First-principles data

[DFT (PBEsol)] GaAlSb2 (R3m), neutral missing gallium atom (V_Ga), supercell of 28 atoms: computed largest gap near EF = 0.301 eV, computed HOMO-LUMO gap = 0.000 eV
[hybrid DFT (HSE06)] gallium telluride, two-dimensional crystal: computed largest gap near EF = 2.128 eV, computed HOMO-LUMO gap = 2.128 eV
[hybrid DFT (HSE06)] Ga2SeS, neutral missing sulfur atom (V_S) in a sheet, supercell of 36 atoms (remark: doubtful: the k-mesh, or the interpolation on it, may be too coarse): computed largest gap near EF = 1.301 eV, computed HOMO-LUMO gap = 1.301 eV
[GLLB-SC] SnSi3 (P-4m2): computed largest gap near EF = 0.434 eV, computed HOMO-LUMO gap = 0.434 eV
[PBEsol+D3(BJ)] Zn4SnSiO8 (I-4), neutral missing oxygen atom (V_O) (next to 1 Si), supercell of 28 atoms: computed largest gap near EF = 1.907 eV, computed HOMO-LUMO gap = 1.907 eV
[DFT (PBEsol)] Al2PAs (P-4m2), neutral missing phosphorus atom (V_P), supercell of 32 atoms: computed largest gap near EF = 0.883 eV, computed HOMO-LUMO gap = 0.000 eV
[HSE06@PBE] rock salt lead sulfide: computed largest gap near EF = 0.817 eV, computed HOMO-LUMO gap = 0.817 eV; vs lab value: band gap = 0.41 eV (bulk)
[PBEsol0] Ag2GaAlS4 (I-4), substitutional cobalt on the gallium site (Co_Ga), 1 of 5 replaced (remark: doubtful): computed largest gap near EF = 1.598 eV
[DFT (PBE)] MgZn2O3 (Cmc21): computed largest gap near EF = 1.519 eV, computed HOMO-LUMO gap = 1.519 eV; vs lab value: MgZn2O3 (alloy, P63mc): band gap = 3.99 eV (film, optical transmission)
[DFT-LDA] YNbO4 (P21), neutral O vacancy (next to 2 Nb, 4 O and 2 Y), 24-atom cell: computed largest gap near EF = 2.448 eV, computed HOMO-LUMO gap = 0.094 eV; vs lab value: undoped YNbO4 (C2/c): band gap = 4.1 eV (powder, absorption edge and luminescence excitation)
[PBE0] ZnCr2O4 (I41/amd): computed largest gap near EF = 4.976 eV, computed HOMO-LUMO gap = 4.976 eV, largest atomic spin magnetic moment = 2.892 μ_B
[DFT (PBEsol)] sodium octafluoroprotactinate(V) (I4/mmm), neutral protactinium interstitial (Pa_i), supercell of 24 atoms: computed largest gap near EF = 6.099 eV, computed HOMO-LUMO gap = 0.000 eV
[HSE06@PBE] W2S3Se (P3m1), neutral oxygen at an interstitial site (O_i), supercell of 24 atoms: computed largest gap near EF = 1.158 eV, computed HOMO-LUMO gap = 1.158 eV
[DFT (PBEsol)] Mo2S3Se (P3m1): computed largest gap near EF = 0.642 eV, computed HOMO-LUMO gap = 0.642 eV; vs lab value: Mo2S3Se (alloy, P63/mmc): optical gap = 1.79 eV (1 layer, photoluminescence)
[rSCAN] wurtzite GaN (P63mc), In substituting for Ga, 1 in 18: computed largest gap near EF = 2.046 eV, computed HOMO-LUMO gap = 2.046 eV; vs lab value: undoped GaN (P63mc): band gap = 3.4 eV (bulk)
[DFT (PBE)] YSc4InN6 (C2), neutral In-on-Sc antisite (site 1 of 4), 36-atom cell: computed largest gap near EF = 0.991 eV, computed HOMO-LUMO gap = 0.991 eV
[DFT (PBE)] Ga3AlO6 (R3), neutral missing gallium atom (V_Ga) (site 1 of 3), supercell of 40 atoms: computed largest gap near EF = 2.708 eV, computed HOMO-LUMO gap = 0.052 eV; vs lab value: Al0.5Ga1.5O3 (alloy, monoclinic beta, C2/m): band gap = 5.15 eV (film, XPS energy loss onset)
[HSE06@PBE] hydrophilite (calcium chloride), substitutional antimony on the calcium site (Sb_Ca), with 12.5% antimony: computed largest gap near EF = 2.279 eV, computed HOMO-LUMO gap = 1.847 eV, net spin magnetisation per cell = 1 μ_B, largest atomic spin magnetic moment = 0.347 μ_B; vs lab value: undoped CaCl2 (Pnnm): band gap = 10.5 eV (single crystal, XPS and quantum yield)
[HSE06@PBE] LiBaGaF6 (P312): computed largest gap near EF = 8.310 eV, computed HOMO-LUMO gap = 8.310 eV
[hybrid DFT (HSE06)] MgCdZn4O6 (P1), N substituting for O (site 2 of 6), 1 in 12: computed largest gap near EF = 1.556 eV, computed HOMO-LUMO gap = 0.000 eV, net spin magnetisation per cell = 1 μ_B, largest atomic spin magnetic moment = 0.408 μ_B
[HSE03] 15R-silicon carbide (R3m): computed largest gap near EF = 2.650 eV, computed HOMO-LUMO gap = 2.650 eV; vs lab value: band gap = 3.02 eV (15R, 0 K, indirect)
[hybrid DFT (HSE06)] Pb3ZrTi2O9 (Cmm2): computed largest gap near EF = 3.511 eV, computed HOMO-LUMO gap = 3.511 eV
[HSE06@PBE] zinc sulfide (P42/mnm): computed largest gap near EF = 3.534 eV, computed HOMO-LUMO gap = 3.534 eV; vs lab value: ZnS (phase not stated): band gap = 3.68 eV (300 K, direct)
[HSE06@PBE] InGaS2, substitutional cadmium on the gallium site (Cd_Ga) in a sheet, 1 of 9 replaced: computed largest gap near EF = 1.542 eV, computed HOMO-LUMO gap = 0.896 eV, net spin magnetisation per cell = 1 μ_B, largest atomic spin magnetic moment = 0.098 μ_B